As measured, ScNbO4 (monoclinic wolframite-type, P2/c) has a band gap of 4.8 eV (powder, UV-vis diffuse reflectance).
Task: estimate the SCAN result for ScNbO4 [P-4m2].
Answer: theoretical min. direct gap 2.540 eV

Q: What does r²SCAN give for TaP (tantalum phosphide) [P6_3mc]?
A: The heat of formation is -0.15 eV/atom.

Q: What does WC give for LuYO3 [P3m1]?
A: The theoretical band gap is 4.18 eV.

Measurements on unstrained ZrSiS (tetragonal layered, P4/nmm) find a band gap of 0 eV (metallic, no gap).
Task: estimate the LDA result for ZrSiS (zirconium silicon sulfide) [P4/nmm] (-0.8% biaxial strain in the (110) plane).
Answer: theoretical band gap 0.00 eV

Q: What does PET-OMat-S (machine-learned potential) give for elpasolite Rb2KVF6 (-3.6% uniaxial strain along [111])?
A: The energy difference ΔE with respect to the unstrained lattice is 2.225 meV/atom and the uniaxial stress σ (positive in tension) is -1.105 GPa.

Task: estimate the GGA-PBEsol result for Sc3B5As8 [Pm].
Answer: average Sc-site bond length (first coordination sphere) 2.611 Å

Q: What does PBE+U give for GdNi12B6 [R-3m]?
A: The magnetic moment is 0.38 Bohr magnetons per atom.

Q: What does vdW-DF give for Sr8Sb4OH2 [I4/mmm]?
A: The hole effective mass mh* harmonically averaged over directions is 0.434 m₀.

Task: estimate the GGA-PBEsol result for Cd2Al3GaS8 [C2] (+1.5% biaxial strain in the (010) plane).
Answer: atomic volume 22.3 Å³/atom

Q: What does rev-vdW-DF2 give for Ru3Pt2Ni3 [P4mm] (on the lattice of Fe3Pt2Ni3)?
A: The theoretical band gap is 0.00 eV.

Task: estimate the PET-OMAD-S (machine-learned potential) result for In4AlN2As3 [R3m] (remark: without LO-TO splitting).
Answer: highest optical phonon frequency at Γ 498 1/cm

Task: estimate the GGA-PBE result for GdSeS [P4/nmm] (+1.12% shear strain between [100] and [001]).
Answer: magnetic moment 2.30 Bohr magnetons per atom

Task: estimate the LDA result for Cd2SSe [P3m1].
Answer: ΔE relative to the Cm configuration 1.460 meV/atom

Task: estimate the Stillinger-Weber (force field) result for CdHgSe2 [P3m1] (-3% biaxial strain in the (11-20) plane).
Answer: energy difference ΔE with respect to the unstrained lattice 14.91 meV/atom and average in-plane stress (tensile positive) -2.898 GPa

Q: What does GGA-PBE give for Ga2AlP3 [Imm2]?
A: The atomic volume is 20.9 Å³/atom.

Q: What does SCAN give for layered lithium nickelate (+3.6% biaxial strain in the (0001) plane)?
A: The atomic volume is 8.8 Å³/atom.

Task: estimate the GFN1-xTB (tight binding) result for RuW7 [Im-3m] (+1.6% uniaxial strain along [111]).
Answer: energy difference ΔE with respect to the unstrained lattice 4.730 meV/atom and uniaxial stress σ (positive in tension) 5.383 GPa

Task: estimate the GGA-PBEsol result for SrZn5 [P6/mmm].
Answer: heat of formation -0.21 eV/atom

Q: What does GGA-PBEsol give for CuAu-I ordered InGaAs2 [P-4m2]?
A: The atomic volume is 25.4 Å³/atom.

Task: estimate the PET-OMat-S (machine-learned potential) result for In2SeS [Cm] (Cm order with 39% unlike pairs) (remark: doubtful: it includes the strain energy of another functional's geometry).
Answer: heat of formation -0.52 eV/atom

Task: estimate the GGA-PBEsol result for gamma-germanium(IV) nitride [Fd-3m] (remark: doubtful).
Answer: theoretical min. direct gap 2.125 eV

Task: estimate the GGA-PBEsol result for BiScAlN3 [P3m1].
Answer: heat of formation -0.72 eV/atom

Q: What does PET-OMAD-S (machine-learned potential) give for CaGa2P2 [P6_3/mmc] (at 1 GPa)?
A: The lowest q = 0 optical phonon frequency ν_opt (minus sign if imaginary) is 57.56 1/cm.

Task: estimate the GGA-PBE result for PtNiAl3 [P3m1].
Answer: lowest q = 0 optical phonon frequency ν_opt (minus sign if imaginary) 140.9 1/cm

Q: What does GGA-PBE give for Pt6GaAs [P4/mmm]?
A: The atomic volume is 15.7 Å³/atom.

Q: What does HSE06@PBE give for AlGaAs2 [P3m1]?
A: The theoretical band gap is 1.47 eV.

Task: estimate the B3LYP result for HfSi2O6 [C2].
Answer: theoretical band gap 7.12 eV

Q: What does PET-OMAD-S (machine-learned potential) give for NbTa5C6 [P-3m1]?
A: The polycrystalline shear modulus in the Voigt-Reuss-Hill approximation is 151.2 GPa, the Hill-averaged Young's modulus is 388.7 GPa, the C11 is 494.5 GPa, the C12 is 181.0 GPa, the C13 is 231.2 GPa and the C33 is 437.7 GPa.

Q: What does GGA-PBE give for BeSc2P2Se [P-6m2]?
A: The lattice parameter a is 3.945 Å, the unit-cell edge length c is 9.988 Å, the theoretical density is 2.958 g/cc and the average nearest-neighbor distance is 2.336 Å.

In experiments on Cs2NaBiF6 (Fm-3m), a = 9.19 Å (diffraction).
Task: estimate the GGA-PBE result for elpasolite Cs2NaBiF6.
Answer: lattice parameter a 9.339 Å, theoretical density 4.988 g/cc and average nearest-neighbor distance 2.502 Å

Task: estimate the LDA result for Li2GaAlO4 [C2/m] (remark: doubtful: it includes the strain energy of another functional's geometry).
Answer: heat of formation -2.69 eV/atom

Task: estimate the GGA-PBE result for InGa2AlO6 [Cm].
Answer: atomic volume 11.5 Å³/atom